Within HSE, Ga3Al2P2Sb3 (R3m) (+1% equibiaxial strain in (0001)) is found to have an a-axis length of 4.190 Å, a cell parameter along the c axis of 50.81 Å, a calculated density of 4.451 g/cc, a mean nearest-neighbor separation of 2.495 Å, a distance from phosphorus to the closest atom in its first coordination shell of 2.379 Å and a distance from P to its farthest first-shell neighbor of 2.507 Å. Al5PAs3Sb (R3m) was studied in r²SCAN (remark: without LO-TO splitting), where its highest Γ-point phonon frequency equals 437 cm-1. Zr4Au3In (P4/mmm) was studied in GGA-PBEsol, where its frequency of the lowest Γ-point optical mode (negative values denote imaginary frequencies) equals 65.92 cm-1, its phonon-limited in-plane resistivity ρab at room temperature equals 22.67 μΩ-cm, its 300 K lattice-scattering resistivity along c equals 35.92 μΩ-cm, its λep equals 0.644 and its electronic mean free path at room temperature equals 3.805 nm. CuIn5 (P4/mmm) (with the lattice vectors of AuIn5) was studied in DFT-LDA, where its D(E) averaged from about 0.2 eV below to about 0.2 eV above EF equals 0.434 states/eV per atom. Within GGA-PBEsol, PtCu (P4/nmm) is found to have a basal-plane resistivity scaling figure of merit (ρ0λ) of 6.022 10⁻¹⁶ Ω m² and an out-of-plane (c-axis) ρλ product of 12.58 10⁻¹⁶ Ω m². HfV2S4Se2 (P-3m1) was studied in r2SCAN+D3(BJ), where its magnetic moment equals 0.23 μB per atom. Within r²SCAN, CaAuZn2Sn (I4mm) is found to have a V/N of 21.4 A^3/atom. potassium tellurate(VI) (K2TeO4) (I4/mmm) was studied in TASK, where its theoretical min. direct gap equals 3.208 eV. Within AM05+SOC, MgHf2Ir (Fm-3m) is found to have a ΔEf of -0.31 eV per atom. Within r²SCAN, Re2FeSn3 (Cmmm) (remark: doubtful) is found to have a ΔEf of 0.27 eV per atom. Within r²SCAN, Cd3ZnS3Te (P3m1) (+3% equibiaxial strain in (0001)) is found to have a theoretical E_gap of 0.35 eV. CsRb2GaF6 (P-1) was studied in DFT-LDA (remark: doubtful: it includes the strain energy of another functional's geometry), where its energy relative to the composition-weighted average of Rb3GaF6 and Cs3GaF6 in their P-1 forms equals 20.18 meV per atom. Within AM05, Zn2InPN4 (I-4) is found to have a V/N of 11.6 A^3/atom. Within rVV10, GeClBr (C2/m) (remark: doubtful: it relaxed to a cell whose proportions differ from the given one's by over 8%) is found to have a frequency of the lowest Γ-point optical mode (negative values denote imaginary frequencies) of 42.64 cm-1. Within optB88-vdW, CaYIr2Ga (Imm2) (+4.5% [001]/[100] shear strain) is found to have a theoretical E_gap of 0.00 eV. Sc2HfIr2 (P-3m1) (+2.25% strain applied along the [11-20] axis) was studied in HSE (remark: without LO-TO splitting), where its highest Γ-point phonon frequency equals 262 cm-1. Within SCAN, NaTaN2 (I-42d) is found to have a ΔEf of -1.11 eV per atom. CaVZnF6 (P312) was studied in r²SCAN, where its V/N equals 13.2 A^3/atom. CsSnH (Ama2) was studied in r²SCAN (remark: without LO-TO splitting), where its highest Γ-point phonon frequency equals 1568 cm-1. NaAgGa2S4 (I-4) was studied in GGA-PBEsol (remark: without LO-TO splitting), where its highest Γ-point phonon frequency equals 359 cm-1. In4AlP5 (I-4m2) was studied in DFT-LDA, where its theoretical min. direct gap equals 0.786 eV. Experiment gives Al0.2In0.8P (P63mc) a band gap of 1.8 eV (nanostructure, 300 K, broad cathodoluminescence peak assigned to the shell). Within PET-OMAD-S (machine-learned potential), W2VSi6 (Fmmm) (remark: without LO-TO splitting) is found to have a highest Γ-point phonon frequency of 433 cm-1. Pb2Zn3S2Se3 (R3m) was studied in r²SCAN, where its calculated density equals 5.684 g/cc, its mean nearest-neighbor separation equals 2.534 Å, its a-axis length equals 4.013 Å, its cell parameter along the c axis equals 57.28 Å and its mean distance d_avg of the 4 nearest atoms from the Pb site equals 2.894 Å. manganese gallium sulfide (MnGa2S4) (P-3m1) was studied in HSE (remark: not the ground state), where its magnetic moment equals 0.71 μB per atom.